DFT results

Ba1 Pd1 Si1 (P213), face: (1 1 0) by r2SCAN meta-GGA => minimum surface energy among terminations of the (110) plane 0.65 J/m^2
Be1 Ge1 Os1 (Fdd2) by a learned potential, on a structure that the potential relaxed and DFT didn't => volume after relaxation with a machine-learning interatomic potential instead of DFT 12.10 Å3/atom, energy of formation ΔEf from a machine-learned interatomic potential at the geometry optimized with that potential rather than DFT -0.204 eV atom⁻¹, MLIP energy above competing phases (MLIP-relaxed structure, no DFT relaxation) -14 meV atom⁻¹
Ga10 Ni3 Pt2 (R-3m), (01-18) surface, no spin by r2SCAN meta-GGA => surface energy per unit area 1.16 J/m^2
La6SiTe5 (P-3m1), (01-14) surface by the study of adsorption in HSE06+D4 (starting from r2SCAN+D4's structures) => H* adsorption energy ΔE_ads (hybrid DFT, HSE06+D4) -0.43 eV
rock salt ScSb (Fm-3m), (100) surface, slab: large by the study of adsorption in HSE06 (starting from r2SCAN's structures) => ΔE_O* (HSE06) -0.02 eV
RhGe (Pnma) by r2SCAN meta-GGA => formation energy per atom -0.56 eV atom⁻¹ [lab value: formation enthalpy = -110 kJ/mol (by direct synthesis calorimetry)]
Zn3Al4O9 (C2/c) by r2SCAN meta-GGA => electron band mass 0.38 m0
HfZrAu2 (P4mm) by r2SCAN meta-GGA => modulus of elasticity in shear 64 GPa, Young's modulus (Y) 167 GPa
ThSiO4 (P21/c) by r2SCAN meta-GGA => density ρ 7.21 g/cm3, E_compound − E_competing phases 13 meV atom⁻¹, cohesion energy 7.28 eV atom⁻¹ [lab value: density = 7.1 g/cm³ (huttonite)]
Ga12 Tb4 W1 (Im-3m), elements: metals by r2SCAN meta-GGA => lowest energy change on exchanging the positions of two dissimilar atoms 1.63 eV
SrSn (Cmcm), (111) surface by r2SCAN meta-GGA => electron work function 3.38 eV
Ge1 Nb6 O16 (C2/c) by r2SCAN meta-GGA => mean surface energy of the equilibrium morphology 0.58 J/m^2, Wulff area fraction of the main facet family 49 %, flatness of the Wulff construction 2.1, elongation of the equilibrium crystal shape 1.01, particle sphericity from the Wulff construction 0.82, E_f of a 5 nm nanoparticle -2.681 eV atom⁻¹
Co1 Pd1 (P4/nmm) by r2SCAN meta-GGA => bulk elastic modulus 197 GPa
CaGeF6 (R-3) by r2SCAN meta-GGA => formation energy per atom -3.30 eV atom⁻¹
HfTa2Ir2CuInSn2 (Imm2) by HSE06 hybrid DFT => calculated band gap 1.15 eV
Ge2 Ir1 Ni1 (P21/m) by r2SCAN meta-GGA => net spin moment 0.00 μ_B/atom